Computed values

Within revTPSS, NiPdF6 [R-3] is found to have a net magnetization of 0.2 μB per atom. Experiment gives it a saturation moment per atom of 0.177 μB (LiSbF6 type, 4.2 K, magnetization vs 1/H).

R-phase FeBiO3 (biaxial ε_∥ = -3%, (0001) plane) was studied in LAK, where its net magnetization equals 0.0 μB per atom. As measured, FeBiO3 (perovskite) has a saturation moment per atom of 0.01 μB (in a saturating field, 5 K, weak ferromagnetism of canted antiferromagnet, epitaxial film, SQUID magnetometry).

Within BEEF-vdW, NiCN2 [P-6m2] (at p = 4 GPa) is found to have a net magnetization of 0.0 μB per atom.

MgNi2IrB [P4/mmm] (at the lattice parameters of IrNi2InB) was studied in optB86b-vdW, where its net magnetization equals 0.0 μB per atom.

CoIrMnGe [F-43m] (at p = 6 GPa) was studied in r2SCAN meta-GGA, where its net magnetization equals 1.3 μB per atom.

GaCoMn2 [F-43m] was studied in rSCAN, where its net magnetization equals 2.0 μB per atom. In experiments on it, the saturation moment per atom is 0.525 μB (5 K, magnetometry).

Fe2B [C2/m] was studied in WC, where its net magnetization equals 1.3 μB per atom. When Fe2B (CuAl2 type, I4/mcm) is measured, the saturation moment per atom is 1.27 μB.

L12 MnNi3 [Pm-3m] (+2% uniaxial strain along [110], other dimensions held) was studied in HSE12s, where its net magnetization equals 1.8 μB per atom. Experimentally, unstrained MnNi3 (Cu3Au type, Pm-3m) has a saturation moment per atom of 1.1 μB (0 K, ordered).

Within rVV10+U, defect chalcopyrite Ga2MnS4 (biaxial ε_∥ = +1.5%, (001) plane) is found to have a net magnetization of 0.7 μB per atom.

Mn3Pb [P63/mmc] was studied in DFT-LDA, where its net magnetization equals 2.7 μB per atom.

Mn2P [P4/nmm] (on the lattice of Mn2As) was studied in r2SCAN meta-GGA, where its net magnetization equals 2.5 μB per atom.

Within r2SCAN meta-GGA, Mn2FeAl [P4/mmm] (remark: doubtful: it relaxed to a cell whose proportions differ from the given one's by over 8%) is found to have a net magnetization of 2.3 μB per atom.

Within DFT (PBEsol), Ni5Pt [Cmmm] is found to have a net magnetization of 0.6 μB per atom.

Fe2Sr2OS2H2 [I4/mmm] (at the lattice parameters of Sr2Fe2OS2F2) was studied in TM, where its net magnetization equals 0.9 μB per atom.

AlMnTe [F-43m] (at the lattice parameters of MnRhTe) was studied in DFT (PBEsol), where its net magnetization equals 1.0 μB per atom.

Within r2SCAN meta-GGA, CrYO3 [R-3c] (remark: not the ground state) is found to have a net magnetization of 0.6 μB per atom.

BiVTe [Pmn21] was studied in r2SCAN meta-GGA (remark: not the ground state), where its net magnetization equals 0.8 μB per atom.

B2 PdMn was studied in rVV10 (remark: not the ground state), where its net magnetization equals 2.2 μB per atom.

Ni4Fe [Immm] was studied in SOGGA, where its net magnetization equals 1.0 μB per atom. When Fe0.2Ni0.8 (alloy, Fm-3m) is measured, the saturation moment per atom is 1.03 μB (magnetisation).

Within HSE06 hybrid DFT, FeKF6 [R-3m] is found to have a net magnetization of 0.4 μB per atom.

Within DFT (PBEsol), cubic TiF3 is found to have a net magnetization of 0.2 μB per atom.

FeMnBaP2 [I-4m2] was studied in r²SCAN+rVV10 (remark: doubtful: the cells may be in different spin or electronic states, so their differences needn't come from the stated change), where its net magnetization equals 1.0 μB per atom.

FeMn2CrTa2 [C2/m] was studied in r²SCAN+rVV10 (remark: doubtful), where its net magnetization equals 0.8 μB per atom.

VInO2 [R-3m] (applied [0001]–[1-100] shear of +1.5%) was studied in r2SCAN meta-GGA, where its net magnetization equals 0.5 μB per atom.

Within r2SCAN meta-GGA, ZrHfFe2Mn2Si4 [C222] (applied [010]–[001] shear of +1.8%) is found to have a net magnetization of 1.0 μB per atom.

L12 Fe3Pt [Pm-3m] (+2.4% biaxial strain in the (110) plane, other dimensions held) was studied in TM, where its net magnetization equals 2.2 μB per atom. Experiment gives unstrained Fe0.75Pt0.25 (Pm-3m) a saturation moment per atom of 2.15 μB.

inverse Heusler Mn2RuSn [F-43m] was studied in SCAN, where its net magnetization equals 2.0 μB per atom.

Within r2SCAN meta-GGA, PdCo2Mn [P4mm] is found to have a net magnetization of 2.0 μB per atom.

Within r²SCAN+rVV10, InAgAu2Co [P3m1] is found to have a net magnetization of 0.4 μB per atom.

Na2RuI6 [R-3] was studied in HSE06 hybrid DFT, where its net magnetization equals 0.2 μB per atom.

Within r2SCAN meta-GGA, Co2SrAs2 [I4/mmm] is found to have a net magnetization of 0.3 μB per atom.

Within HSE06 hybrid DFT, AlGdTe2 [P1] is found to have a net magnetization of 1.8 μB per atom.